Simulation summary

Compound	Symmetry	System	Functional	Result	experimental value
zinc-blende gallium arsenide	-	pressure: 1.5 GPa	PBEsol on HSE06 bands with spin–orbit coupling	electron mobility (directional average, 300 K) 8285 cm² V⁻¹ s⁻¹; one-third of the trace of the hole mobility tensor at 300 K 430.6 cm² V⁻¹ s⁻¹	GaAs (F-43m) at ambient pressure: electron mobility 9000 cm²/(V s) (295 K, Hall mobility); GaAs (zincblende, F-43m) at ambient pressure: hole mobility 400 cm²/(V s) (300 K, pure)
zinc-blende ZnSe	-	biaxially strained by -2% in the (001) plane	PBEsol on HSE06 bands with spin–orbit coupling	electron mobility (directional average, 300 K) 827.4 cm² V⁻¹ s⁻¹; mean electron mobility in the plane of strain at 300 K 828.1 cm² V⁻¹ s⁻¹; mobility of electrons along the normal to the strained plane at T = 300 K 825.9 cm² V⁻¹ s⁻¹; one-third of the trace of the hole mobility tensor at 300 K 108.1 cm² V⁻¹ s⁻¹; mean in-plane hole mobility at 300 K (plane of strain) 121.0 cm² V⁻¹ s⁻¹; mobility of holes along the normal to the strained plane at T = 300 K 82.34 cm² V⁻¹ s⁻¹	ZnSe (F-43m): hole mobility 28 cm²/(V s) (300 K, undoped); unstrained ZnSe (F-43m): electron mobility 600 cm²/(V s) (295 K)
MgZnSSe	#25	biaxially strained by +0.8% in the (010) plane	PBEsol on HSE06 bands with spin–orbit coupling	electron mobility (directional average, 300 K) 338.1 cm² V⁻¹ s⁻¹; mean electron mobility in the plane of strain at 300 K 352.9 cm² V⁻¹ s⁻¹; mobility of electrons along the normal to the strained plane at T = 300 K 308.6 cm² V⁻¹ s⁻¹; one-third of the trace of the hole mobility tensor at 300 K 32.66 cm² V⁻¹ s⁻¹; mean in-plane hole mobility at 300 K (plane of strain) 29.24 cm² V⁻¹ s⁻¹; mobility of holes along the normal to the strained plane at T = 300 K 39.49 cm² V⁻¹ s⁻¹	-
cubic zinc sulfide	-	-	PBEsol on HSE06 bands with spin–orbit coupling	electron mobility (directional average, 300 K) 455.9 cm² V⁻¹ s⁻¹; one-third of the trace of the hole mobility tensor at 300 K 47.63 cm² V⁻¹ s⁻¹	electron mobility 165 cm²/(V s) (cubic, 300 K), hole mobility 0.001 m²/(V s) (cubic, 298 K)